Simulation summary

Formula; Space group; System; Method; Average volume per atom [Å^3/atom]; expt.
2H delafossite GaCuO2; -; under biaxial strain of +1% in the (0001) plane; PET-OMAD-S+D3(BJ) (machine-learned potential); 10.9; unstrained GaCuO2 (R-3m): volume = 11.32 Å³/atom (diffraction)
hexagonal GaCr4SiC2; P-6m2; -; PET-OMat-S (machine-learned potential); 10.9; -
B2NP; Amm2; at 2 GPa; r2SCAN+D4; 11.9; -
monoclinic Ge4SSeTe2; Pm; -; rev-vdW-DF2; 25.5; -
AuCu2; I4/mmm; -; EAM (force field); 13.4; -
δ-SnAu; P63/mmc; -; PBE; 24.1; volume = 22.35 Å³/atom (diffraction)
wurtzite GaP; P63mc; +1.6% biaxial strain in the (10-10) plane; PBEsol; 21.1; unstrained GaP (F-43m): volume = 20.24 Å³/atom (diffraction)
Ca2TiGeN4; I-4; -; PET-OMat-S+D3(BJ) (machine-learned potential); 13.7; -
Hg2Zn3S4Se; R3m; -; Stillinger-Weber (force field); 22.3; -
orthorhombic Sn2ScKO6; Amm2; -; PBEsol; 13.3; -
Cu3Au-type SnPd3; -; -; PBEsol; 15.7; volume = 15.71 Å³/atom (diffraction)
tetragonal Sn2Ge2Se3Te; P4/mmm; at 1 gigapascals; PET-OMAD-S (machine-learned potential); 24.7; -
hexagonal Ag3Ca3PAs2; P-6; -; PBEsol; 20.1; -
cubic FeBaO3; Pm-3m; under biaxial strain of -0.5% in the (001) plane; MACE-MPA-0 (machine-learned potential); 13.0; unstrained FeBaO3 (R3m): volume = 13.08 Å³/atom (293 K, diffraction)
MgKF3 fluoroperovskite; -; -; PBE; 13.3; volume = 12.70 Å³/atom (diffraction)
delta-InNi; Pm-3m; -; SevenNet-0 (machine-learned potential); 15.6; -
tetragonal NiPtGe; I-4m2; under biaxial strain of -0.75% in the (001) plane; SevenNet-l3i5 (machine-learned potential); 15.5; -
WMo3S8; Pmm2; +2% biaxial strain in the (010) plane; rev-vdW-DF2; 18.5; -
ZrWO5; I4mm; at 20 GPa; r2SCAN; 13.8; -
rhombohedral SnGa2CaO6; R-3; at 3 gigapascals; PBEsol; 12.6; -
hexagonal ZrWS2Te2; P-6m2; -; r2SCAN+D3(BJ); 23.8; -
orthorhombic AlGa2In3As6; C222; -; PET-OMAD-S (machine-learned potential); 25.4; -
rhombohedral HgZnTe2; R3m; under biaxial strain of -1% in the (0001) plane; r2SCAN+SOC; 31.3; -
monoclinic TiZr3O6Te2; Pm; -; r2SCAN; 16.9; -
trigonal Cd3S2Se; P3m1; -; MACE-MPA-0+D3(BJ) (machine-learned potential); 26.5; -
tetragonal La2PN; P4/mmm; -; PBE; 23.5; -
rhombohedral Ga13Ni6Mn7; R-3m; -; PBE; 13.6; -
rock salt NaI; -; under biaxial strain of -0.5% in the (111) plane; PBEsol; 32.7; unstrained NaI (Fm-3m): volume = 33.90 Å³/atom (diffraction)
tetragonal BiPrS2Cl2; P4mm; -; SevenNet-0+D3(BJ) (machine-learned potential); 23.1; -
tetragonal CaBaF4; P4/mmm; under biaxial strain of +3% in the (001) plane; MACE-MPA-0 (machine-learned potential); 18.1; -
trigonal Ge2SnC3; P3m1; -; MACE-MPA-0 (machine-learned potential); 14.0; -
příbramite (CuSbSe2); -; -; PBE; 24.6; -